| crystal | space group | system | functional | remark | result | measured |
|---|---|---|---|---|---|---|
| Mg₂SiO₄ | P3̄m1 | Ru substituting for Mg (Ru_Mg) (site 1 of 2), substituted fraction x = 1/8 | DD-r2SCANH | - | theoretical largest spacing between adjacent energy levels near the Fermi level 5.854 eV; theoretical occupied-unoccupied gap 5.854 eV | undoped Mg2SiO4 (forsterite, Pnma): band gap 8.7 eV (300 K, normal-incidence specular reflectance) |
| 3R-MoS2 | R3m | Rh substituting for Mo, 5% Rh | HISS | - | theoretical largest spacing between adjacent energy levels near the Fermi level 1.171 eV; theoretical occupied-unoccupied gap 1.171 eV; total spin magnetic moment of the cell 3 Bohr magnetons; maximum atom-resolved spin moment 0.456 Bohr magnetons | - |
| HfSiO₄ | I4₁/amd | Rh substituting for Hf (Rh_Hf), substituted fraction x = 1/8 | r2SCAN+D3(BJ) | - | theoretical largest spacing between adjacent energy levels near the Fermi level 2.630 eV; theoretical occupied-unoccupied gap 0.623 eV | undoped HfSiO4 (amorphous): band gap 6.0 eV |
| K2NaCrF6 | Fm-3m | Sn substituting for Cr, 1 in 4 | r2SCAN+rVV10 | - | theoretical largest spacing between adjacent energy levels near the Fermi level 2.192 eV; theoretical occupied-unoccupied gap 0.589 eV | - |
| KAlC₂O₆ | R3̄ | - | DFT-HSE06 | - | theoretical largest spacing between adjacent energy levels near the Fermi level 6.803 eV; theoretical occupied-unoccupied gap 6.803 eV | - |
| CaTiGe2O7 | C2 | F substituting for O (site 2 of 4), 1 in 21 | DFT-HSE06 | doubtful: the result may owe much to the strain of another method's geometry | theoretical largest spacing between adjacent energy levels near the Fermi level 3.627 eV; theoretical occupied-unoccupied gap 0.625 eV | - |
| YSc4AlN6 | P2/m | - | DFT-HSE06 | - | theoretical largest spacing between adjacent energy levels near the Fermi level 1.174 eV; theoretical occupied-unoccupied gap 1.174 eV | - |
| Ag3VSe4 | P-43m | neutral Ag vacancy, 32-atom cell | DFT-HSE06 | - | theoretical largest spacing between adjacent energy levels near the Fermi level 1.431 eV; theoretical occupied-unoccupied gap 0.000 eV | - |
| GaAl3B4CN7 | P1 | middle pair | HISS | doubtful: the cells may differ in a second way, such as a distortion that only some of them made, so their differences needn't come from the stated change | theoretical largest spacing between adjacent energy levels near the Fermi level 3.505 eV; theoretical occupied-unoccupied gap 3.505 eV | - |
| ordered ZnS₀.₂₅Se₀.₇₅ | P3m1 | neutral interstitial Cu (Cuᵢ), 32-atom simulation cell | DFT-PBEsol | doubtful: the moment doesn't fit the electron count, so bands are partly filled on this k-mesh | theoretical largest spacing between adjacent energy levels near the Fermi level 0.791 eV; theoretical occupied-unoccupied gap 0.000 eV | - |
| ordered Mg₀.₃₇₅Cd₀.₂₅Zn₀.₃₇₅S | Pm | - | DFT-HSE06 | - | theoretical largest spacing between adjacent energy levels near the Fermi level 2.971 eV; theoretical occupied-unoccupied gap 2.971 eV | - |
| Zn2SnSi2O8 | C2/m | neutral Si vacancy, 26-atom cell | DFT-HSE06 | doubtful: the run may have ended in a false, metastable or unconverged electronic or spin state | theoretical largest spacing between adjacent energy levels near the Fermi level 1.731 eV; theoretical occupied-unoccupied gap 0.000 eV | - |
| ordered Sn₀.₇₅Si₀.₂₅O₂ | Immm | In substituting for Sn (In_Sn) (site 1 of 2), substituted fraction x = 1/9 | TASK | - | theoretical largest spacing between adjacent energy levels near the Fermi level 3.338 eV; theoretical occupied-unoccupied gap 0.000 eV | - |
| Sb₂S₂Se | R3m | Cl substituting for Se (Cl_Se), substituted fraction x = 1/7 | rev-vdW-DF2 | - | theoretical largest spacing between adjacent energy levels near the Fermi level 0.422 eV; theoretical occupied-unoccupied gap 0.000 eV | Sb2S2Se (alloy, Pnma): band gap 1.42 eV (film, optical transmission) |
| Cs₂TeO₃ | P3 | - | DD-r2SCANH | - | theoretical largest spacing between adjacent energy levels near the Fermi level 6.267 eV; theoretical occupied-unoccupied gap 6.267 eV | - |
| BaSrGeSe₄ | P2₁/m | - | DFT (LDA) | - | theoretical largest spacing between adjacent energy levels near the Fermi level 1.452 eV; theoretical occupied-unoccupied gap 1.452 eV | - |